r2SCAN+rVV10 run on LaYTe3 (space group #62) finished: energy above the convex hull = 12 meV per atom, cohesive energy Ec = 4.99 eV atom⁻¹, density = 6.28 g/cm^3, E_form (SOC) = -1.767 eV atom⁻¹
r2SCAN+rVV10 shifted to the HSE06 gap run on TlAgICl (space group #156) finished: real part of the refractive index at 589 nm with the electric field perpendicular to c = 2.25, c-axis refractive index at 589 nm = 2.13
r2SCAN+rVV10 run on CrTeSe4 (space group #12) finished: log-log slope of magnetic moment versus volume = 0.40, bulk modulus B = 24.6 GPa
r2SCAN run on NaAg2HCl4 (space group #42) finished: average Bader volume per Na atom = 8.9 Å3, average Bader volume per Ag atom = 20.3 Å3, average Bader volume per H atom = 2.7 Å3, average Bader volume per Cl atom = 29.3 Å3
r2SCAN run on Ti5ZnSb2 (space group #140) finished: formation enthalpy = -0.50 eV atom⁻¹
r2SCAN run on zirconium silicon selenide (space group #129) finished: ε2 at 0.5 eV excluding the intraband (Drude) term = 67, ε2 at 0.75 eV excluding the intraband (Drude) term = 29, ε2 at 1 eV excluding the intraband (Drude) term = 17, ε2 at 1.25 eV excluding the intraband (Drude) term = 9.9, ε2 at 1.5 eV excluding the intraband (Drude) term = 8.8, ε2 at 2 eV excluding the intraband (Drude) term = 11
r2SCAN+rVV10 run on K6Ti2OS6 (space group #14) finished: electron occupation of the 3p subshell per sulfur atom = 5.0, S 3p-band center vs. VBM (occupied states) = -1.09 eV
r2SCAN run on Co3Ge7 (space group #229) finished: DOS(EF) = 0.17 per eV per atom
r2SCAN run on CsK2Mg2F7 (space group #139) finished: m* of holes parallel to the (001) plane = 1.6 m₀
r2SCAN+rVV10 run on Hg3Cd3P2Cl6 (space group P-3m1) finished: average Bader volume per Hg atom = 26.1 Å3, average Bader volume per Cd atom = 19.0 Å3, average Bader volume per P atom = 23.1 Å3, average Bader volume per Cl atom = 28.6 Å3
r2SCAN run on Zr4GaSi (space group #124) finished: ε2 at 0.5 eV excluding the intraband (Drude) term = 57, ε2 at 0.75 eV excluding the intraband (Drude) term = 39, ε2 at 1 eV excluding the intraband (Drude) term = 33, ε2 at 1.25 eV excluding the intraband (Drude) term = 24, ε2 at 1.5 eV excluding the intraband (Drude) term = 20, ε2 at 2 eV excluding the intraband (Drude) term = 17
r2SCAN run on NiCu5Al6 (space group #65) finished: orbital-resolved DOS at EF for Ni 3d (eV⁻¹ per Ni atom) = 0.19, orbital-resolved DOS at EF for Cu 3d (eV⁻¹ per Cu atom) = 0.041, orbital-resolved DOS at EF for Al 3p (eV⁻¹ per Al atom) = 0.13
r2SCAN run on Ti6CoNi (space group #139) finished: log-log slope of magnetic moment versus volume = 5.63, bulk modulus B = 125 GPa
r2SCAN run on MnFe2SnN (space group P4/mmm) finished: average imaginary part of the interband relative permittivity (800–2500 nm) = 25
r2SCAN+rVV10 run on Fr3Hg2Cl2F5 (space group I4/mmm) finished: average Bader charge of Fr = 0.91 e, average Bader charge of Hg = 1.20 e, average Bader charge of Cl = -0.65 e, average Bader charge of F = -0.77 e
r2SCAN+rVV10 run on C4H2Cl2N4O3 (space group #14) finished: V/N = 12.6 Å³/atom [experiment: volume 13.05 Å³/atom (100 K, diffraction)]